DFT results

Crystal & Symmetry & System & Method & Remark & Result & measured \\
\hline
tetragonal Ge$_3$STe$_2$ & I4/mmm & - & PBEsol & - & ρ$_{calc}$ 5.918 g/cm^3; mean NN distance 2.757 angstrom; lattice constant a 4.068 angstrom; average distance from the Ge site to the atoms in its nearest-neighbour shell 2.819 angstrom & - \\
Sn3Ge & P-4m2 & - & GFN1-xTB (tight binding) & without LO-TO splitting & highest-frequency Γ mode without LO–TO splitting 220 cm⁻¹ & - \\
monoclinic ordered MoSe$_{1.75}$S$_{0.25}$ & Cm & - & PBE+D3(BJ) & doubtful & CBM effective mass 0.54 m0 & - \\
orthorhombic TiSnSe$_4$ & Imma & - & revPBE & doubtful: it includes the strain energy of another functional's geometry & formation energy from the elements -0.6 eV/atom & - \\
monoclinic MnSn$_9$O$_{20}$ & C2/m & - & PBE+U & - & total magnetic moment per atom 0.1 Bohr magnetons per atom & - \\
10H-ZnS & - & - & PBEsol & - & calculated band gap 2.1 eV & ZnS (phase not stated): band gap = 3.68 eV (bulk, approximate value) \\
K2AgNbS4 & Fddd & - & revPBE & - & formation energy from the elements -1.1 eV/atom & - \\
Li6CS & P-6m2 & - & MACE-MPA-0 (machine-learned potential) & - & formation energy from the elements -0.3 eV/atom & - \\
monoclinic CuSnZn$_2$O$_4$ & C2/m & +1.5% biaxial strain in the (001) plane, other dimensions held & PBE & - & calculated band gap 0.0 eV & - \\
Tl2CO3 & P63/mcm & - & HSE06@PBE & - & calculated band gap 1.5 eV & - \\
monoclinic Cu$_2$CdSnO$_4$ & C2/m & - & PBE & - & mean atomic volume 14 Å^3/atom & - \\
monoclinic ordered Sn$_{0.75}$Ge$_{0.25}$Se$_2$ & P2/m & - & rev-vdW-DF2 & - & lattice constant a 6.603 angstrom; cell parameter along the b axis 3.813 angstrom; unit-cell edge length c 12.11 angstrom; ρ$_{calc}$ 5.776 g/cm^3; mean NN distance 2.689 angstrom; lattice parameter β (conventional cell) 90.15 ° & - \\
cubic Li$_2$MgPb & Fm$\bar{3}$m & - & rev-vdW-DF2 & - & density of states within about 0.2 eV of the Fermi energy 0.259 states/eV per atom; average v$_F$ 8.515 10⁵ m/s & - \\
Nb4V2C3N3 & P3m1 & +1% biaxial strain in the (11-20) plane & PBEsol & - & mean atomic volume 10 Å^3/atom & - \\
hexagonal IrRhPt$_6$ & P$\bar{6}$m2 & - & WC & - & density of states within about 0.2 eV of the Fermi energy 1.855 states/eV per atom & - \\
cubic ordered Mg$_{0.75}$Cd$_{0.25}$O & Pm$\bar{3}$m & +2% biaxial strain in the (110) plane & PET-OMAD-S (machine-learned potential) & - & E$_{strained}$ − E$_{unstrained}$ 8.014 meV per atom; mean in-plane stress σ$_∥$ (positive = tensile) 5.921 GPa & - \\
Bi2SSeTe & R3m & R3m order with 50% unlike pairs & PBE+D3(BJ) & - & formation energy from the elements -0.4 eV/atom & - \\
CaCl2 & - & sheet, +1.5% uniaxial strain in its plane, at right angles to a shortest lattice vector & r²SCAN+D3(BJ) & - & IP 8.5 eV & - \\
hexagonal MnCoP & P$\bar{6}$2m & - & PBE & - & mean atomic volume 11 Å^3/atom & MnCoP (Pnma): volume = 11.64 Å³/atom (diffraction) \\
tetragonal CdSnSe$_2$ & P4mm & on the lattice of CdSnS2 & rev-vdW-DF2 & - & mean NN distance 2.774 angstrom; mean Se-site bond distance (CN = 4) 2.814 angstrom & - \\
VMoN2 & P-6m2 & -1% biaxial strain in the (0001) plane & r2SCAN & - & mean atomic volume 9 Å^3/atom & - \\
hexagonal BN & P$\bar{6}$m2 & - & r²SCAN+rVV10 & - & calculated band gap 4.9 eV & optical gap = 6.04 eV (deep-UV cryogenic micro-photoluminescence of the exciton) \\
tetragonal Ta$_2$NbCo$_9$ & P4/mmm & -1.5% uniaxial strain along [110] & PBE & - & lattice constant a 3.613 angstrom; unit-cell edge length c 10.99 angstrom; ρ$_{calc}$ 11.41 g/cm^3; mean NN distance 2.534 angstrom; shortest Nb–neighbor distance in the first coordination shell 2.534 angstrom; largest Nb–ligand distance in the first coordination shell 2.575 angstrom & - \\
wurtzite GaAs & P63mc & +2.4% biaxial strain in the (0001) plane, other dimensions held & LDA & - & E$_{strained}$ − E$_{unstrained}$ 14.19 meV per atom; mean in-plane stress σ$_∥$ (positive = tensile) 4.009 GPa & - \\
orthorhombic NbMo & Cmmm & - & rSCAN & - & density of states within about 0.2 eV of the Fermi energy 0.600 states/eV per atom; average v$_F$ 7.790 10⁵ m/s & - \\
orthorhombic InCuO & Aem2 & -0.5% uniaxial strain along [100] & PBEsol & doubtful & σ (uniaxial, tension positive) -0.106 GPa & - \\
SbInSe$_2$Te & - & free-standing 2D crystal & HSE06 & - & calculated band gap 0.6 eV & - \\
orthorhombic SbB$_7$P$_8$ & Pmm2 & - & r²SCAN+D3(BJ) & - & ρ$_{calc}$ 2.729 g/cm^3; mean NN distance 1.883 angstrom; lattice constant a 3.256 angstrom; cell parameter along the b axis 7.010 angstrom; unit-cell edge length c 11.87 angstrom; mean Sb-site bond distance (CN = 3) 2.385 angstrom & - \\
rhombohedral In$_2$GaAlSb$_4$ & R3m & - & PBE+D3(BJ) & without LO-TO splitting & highest-frequency Γ mode without LO–TO splitting 313 cm⁻¹ & - \\
orthorhombic Hf$_2$SnGeO$_8$ & Cmmm & +0.75% biaxial strain in the (010) plane & PET-MAD-S 1.6 (machine-learned potential) & - & mean atomic volume 12 Å^3/atom & - \\
orthorhombic FeCoPtNi & Pmmm & - & SCAN & - & density of states within about 0.2 eV of the Fermi energy 0.436 states/eV per atom; average v$_F$ 5.007 10⁵ m/s; spin polarization around the Fermi energy -26.87 %; maximum local spin moment 3.158 μB & - \\
α-quartz SiO$_2$ & - & - & PBE & - & mean atomic volume 13 Å^3/atom & volume = 12.58 Å³/atom (diffraction) \\